First-principles data

HISS gives BiSb3S6 (space group Cm) (P = 1 GPa) a calculated band-gap energy of 1.12 eV.

DFT (r2SCAN) predicts that 33R-SiC (space group R3m) (+0.5% (11-20) biaxial strain) has a volume of 10.4 Å³ per atom. In experiments on unstrained SiC (P3m1), the volume is 10.34 Å³/atom (diffraction).

DFT (PBEsol) gives PbZrCaO5 (space group P-1) a lowest zone-center optical phonon frequency (negative if imaginary) of 62.43 1/cm, a ⟨ε∞⟩ of 5.366 and a zero-frequency electronic refractive index (directional average) of 2.317.

PET-MAD-S 1.6 (machine-learned potential) predicts that GeSi2C2Sn (space group P3m1) ([1-100]–[11-20] shear strain: +3.6%) has an E(ε) − E(0) of 4.470 meV/atom and a stress in shear of 2.604 GPa.

hybrid DFT (HSE06) gives AlGa3PAs3 (space group R3m) (P = 4 GPa) a calculated band-gap energy of 1.99 eV.

DFT (PBEsol) predicts that Pt5Pr (space group Cmmm) has a highest spin magnetic moment among all atomic sites of 1.856 μB.

DFT (r2SCAN) gives LiGdO2 (space group R-3m) a second-order elastic constant C33 of 210.3 GPa, a second-order elastic constant C44 of 1.26 GPa, a highest spin magnetic moment among all atomic sites of 6.921 μB and a polycrystalline Poisson's ratio ν (Hill average) of 0.398.

DFT (LDA) predicts that AgAuSr (space group P-6m2) has a formation energy per atom of -0.50 eV atom⁻¹.

LAK gives CaNi2Ge2 (space group I4/mmm) a formation energy per atom of -0.44 eV atom⁻¹.

PET-OMAD-S (machine-learned potential) gives AlGaIn2P3Sb (space group Cm) (-1% (001) biaxial strain) a volume of 24.5 Å³ per atom.

DFT (PBEsol) predicts that Au2CaSi (space group R-3m) has a second-order elastic constant C13 of 53.89 GPa, a second-order elastic constant C33 of 76.09 GPa, a second-order elastic constant C44 of 24.75 GPa, a free-carrier plasma energy averaged over all directions of 6.287 eV, an ab-plane unscreened plasma frequency of 7.424 eV and a Drude plasma energy ħω_p along the c axis of 2.893 eV.

r2SCAN+rVV10 predicts that Pb2ZnMgBr8 (space group C2/m) (uniaxially strained by -4.5% along [010], zero transverse strain) has a calculated minimum direct band gap of 3.111 eV.

DFT (r2SCAN) predicts that SnCu4P10 (space group R3m) has a volume of 18.1 Å³ per atom.

DFT (r2SCAN) predicts that ZnCd4SSe4 (space group R3m) has a hole effective mass (harmonic mean over directions) of 0.294 m_e.

optPBE-vdW predicts that ZnCd2SeTe2 (space group C222) has a formation energy per atom of -0.40 eV atom⁻¹.

HSE12 gives Pd2Mg3Sr (space group P6/mmm) a calculated band-gap energy of 0.00 eV.